First-principles data

- tetragonal Cs₂TeI₄Br₂ in I4/mmm: r2SCAN+rVV10 (remark: has imaginary modes; without LO-TO splitting) highest zone-center phonon frequency 182 cm-1
- CuB2S4O16 in P-1: DFT (r2SCAN) (remark: without LO-TO splitting) highest zone-center phonon frequency 1380 cm-1
- trigonal BaSbAsO₆ in P312: DFT (r2SCAN) (remark: without LO-TO splitting) highest zone-center phonon frequency 701 cm-1
- orthorhombic Sc₂Se₂S in Immm: DFT (r2SCAN) (remark: without LO-TO splitting) highest zone-center phonon frequency 295 cm-1
- ThCu2P2 in P-3m1: DFT (r2SCAN) (remark: without LO-TO splitting) highest zone-center phonon frequency 336 cm-1
- monoclinic KSbO₂ in C2/c: DFT (r2SCAN) (remark: without LO-TO splitting) highest zone-center phonon frequency 613 cm-1
- rhombohedral Na₄CdP₂ in R-3m: r2SCAN+rVV10 (remark: without LO-TO splitting) highest zone-center phonon frequency 354 cm-1
- Ti3AlC in Pm-3m: DFT (r2SCAN) (remark: has imaginary modes; without LO-TO splitting) highest zone-center phonon frequency 692 cm-1
- TlAlSiO4 in Pnma: DFT (r2SCAN) (remark: without LO-TO splitting) highest zone-center phonon frequency 1148 cm-1
- RbUO2(NO3)3 in R-3c: DFT (r2SCAN) (remark: without LO-TO splitting) highest zone-center phonon frequency 1574 cm-1
- orthorhombic CsBiCdTe₃ in Cmcm: r2SCAN+rVV10 (remark: has imaginary modes; without LO-TO splitting) highest zone-center phonon frequency 158 cm-1
- orthorhombic Ba₃LaMn₂O₈ in Amm2: r2SCAN+U (remark: has imaginary modes; without LO-TO splitting) highest zone-center phonon frequency 516 cm-1
- orthorhombic GdRe₄Si₂ in Pnnm: DFT (r2SCAN) (remark: without LO-TO splitting) highest zone-center phonon frequency 431 cm-1
- trigonal Mg₅MnSb₄ in P3m1: r2SCAN+rVV10 (remark: without LO-TO splitting) highest zone-center phonon frequency 258 cm-1
- hexagonal YMgAl in P-62m: DFT (r2SCAN) (remark: without LO-TO splitting) highest zone-center phonon frequency 307 cm-1
- monoclinic chromium thiophosphate in C2/m: r2SCAN+rVV10 (remark: without LO-TO splitting) highest zone-center phonon frequency 603 cm-1; vs measured: highest zone-centre phonon = 610 cm⁻¹ (single crystal, Raman scattering at room temperature)
- cubic Sr₂AuBi in Fm-3m: r2SCAN+rVV10 (remark: without LO-TO splitting) highest zone-center phonon frequency 119 cm-1
- monoclinic Cu₂ZnSiSe₃S in Cm: DFT (r2SCAN) (remark: without LO-TO splitting) highest zone-center phonon frequency 454 cm-1
- rock-salt holmium bismuthide: r2SCAN+rVV10 (remark: without LO-TO splitting) highest zone-center phonon frequency 119 cm-1
- monoclinic FrBaSbS₄ in P2₁/m: r2SCAN+rVV10 (remark: without LO-TO splitting) highest zone-center phonon frequency 397 cm-1
- tetragonal LaCrAsO in P4/nmm: DFT (r2SCAN) (remark: without LO-TO splitting) highest zone-center phonon frequency 431 cm-1
- CaAl2Si2-type BaMg₂As₂: r2SCAN+rVV10 (remark: without LO-TO splitting) highest zone-center phonon frequency 276 cm-1
- monoclinic Sr₂SnIrO₆ in P2₁/c: DFT (r2SCAN) (remark: without LO-TO splitting) highest zone-center phonon frequency 738 cm-1
- BaRu2O6 in P-31m: DFT (r2SCAN) (remark: without LO-TO splitting) highest zone-center phonon frequency 651 cm-1
- B2 cobalt aluminide: DFT (r2SCAN) (remark: without LO-TO splitting) highest zone-center phonon frequency 346 cm-1
- monoclinic Ag₂TeSe₂S in Cc: r2SCAN+rVV10 (remark: without LO-TO splitting) highest zone-center phonon frequency 322 cm-1
- CuScOS in R-3m: DFT (r2SCAN) (remark: without LO-TO splitting) highest zone-center phonon frequency 514 cm-1
- rhombohedral sodium lutetium sulfide in R-3m: DFT (r2SCAN) (remark: without LO-TO splitting) highest zone-center phonon frequency 290 cm-1
- hexagonal K₃LuSi₂O₇ in P6₃/mmc: DFT (r2SCAN) (remark: has imaginary modes; without LO-TO splitting) highest zone-center phonon frequency 1102 cm-1
- Sr(BF4)F in C2/c: DFT (r2SCAN) (remark: has imaginary modes; without LO-TO splitting) highest zone-center phonon frequency 1102 cm-1
- monoclinic Ba₂Ag₂F₇ in C2/m: DFT (r2SCAN) (remark: has imaginary modes; without LO-TO splitting) highest zone-center phonon frequency 360 cm-1
- orthorhombic calcium iridate in Cmcm: DFT (r2SCAN) (remark: without LO-TO splitting) highest zone-center phonon frequency 650 cm-1; vs measured: highest zone-centre phonon = 712 cm⁻¹ (powder, Raman spectroscopy)